Calculated properties

## SiGe7 [P-43m]
GW (G0W0 from PBEsol) results
calculated Eg^dir: 0.917 eV

## c-ZrO2
DFT-PBEsol results
calculated Eg^dir: 3.649 eV
observed: ZrO2 (monoclinic, P21/c): smallest direct gap 5.3 eV (electron energy loss spectroscopy)

## Al3GaP4 [P-43m], +0.75% uniaxial strain along [001]
HSE06@PBE results
calculated Eg^dir: 2.282 eV

## BeZnSe2 [R3m]
DFT-PBEsol results
calculated Eg^dir: 2.225 eV

## SrTiO3 [P4mm], +0.8% biaxial strain in the (001) plane
DFT-HSE06 results
calculated Eg^dir: 3.706 eV
observed: unstrained SrTiO3 (perovskite, Pm-3m): smallest direct gap 3.75 eV (ellipsometry)

## cubic perovskite CaTiO3
AM05 results
calculated Eg^dir: 2.339 eV
observed: CaTiO3 (orthorhombic perovskite, Pnma): smallest direct gap 3.5 eV (Gamma-Gamma, approximate)

## cubic perovskite PbSnO3 [Pm-3m]
MS2 results
calculated Eg^dir: 3.039 eV
observed: PbSnO3 (Fd-3m): band gap 2.8 eV (powder, UV-vis diffuse reflectance)

## SnSe, two-dimensional structure, +2% biaxial strain in its plane
HSE03 results
remark: doubtful: the k-points may have missed a band edge, or a crossing of bands
calculated Eg^dir: 1.256 eV

## Cd4Zn3S7 [Imm2]
TPSS results
calculated Eg^dir: 1.438 eV

## GeSi3 [P-6m2]
DFT-HSE06 results
calculated Eg^dir: 1.407 eV

## Mg2ZnO3 [P-3m1]
GW (G0W0 from PBE) results
calculated Eg^dir: 4.954 eV

## AlBNP [P-6m2]
PBE0@PBE results
calculated Eg^dir: 1.324 eV

## B1 CsBr, -4.5% biaxial strain in the (001) plane
DFT-r2SCAN results
calculated Eg^dir: 5.031 eV
observed: unstrained CsBr (Pm-3m): band gap 7.3 eV

## InGaS3 [P63/mmc]
DFT-HSE06 results
calculated Eg^dir: 0.898 eV
observed: InGaS3 (P61): band gap 2.73 eV (imaging spectroscopic ellipsometry)

## Ba2ZrTiO6 [Fm-3m]
GW (G0W0 from PBE) results
calculated Eg^dir: 3.919 eV

## HfZr3O8 [P-4m2]
GW (G0W0 from PBE) results
calculated Eg^dir: 5.673 eV

## alpha-CsSb
DFT (LDA) results
calculated Eg^dir: 0.557 eV
observed: band gap 0.8 eV

## Sc2AlY3N6 [P2/m]
DFT-HSE06 results
calculated Eg^dir: 1.215 eV

## CdZnW2O8 [P2], at 20 GPa
HSE06@PBE results
calculated Eg^dir: 4.760 eV

## AlI3, sheet, +3% biaxial strain in its plane
WC results
calculated Eg^dir: 2.571 eV

## TiO2 [P6222], +2% biaxial strain in the (10-10) plane
B3LYP results
calculated Eg^dir: 5.070 eV
observed: unstrained TiO2 (anatase, I41/amd): smallest direct gap 3.98 eV (experiment quoted from earlier work)

## Sr2TiPbO6 [Amm2], at 12 GPa
MS2 results
calculated Eg^dir: 1.971 eV

## YTaO4 [I-4m2]
HSE06@PBE results
calculated Eg^dir: 4.912 eV
observed: YTaO4 (C2/c): band gap 5.0 eV (transmittance)

## CsBrF6 [R-3], -2.25% uniaxial strain along [0001]
PBE0@PBE results
calculated Eg^dir: 6.139 eV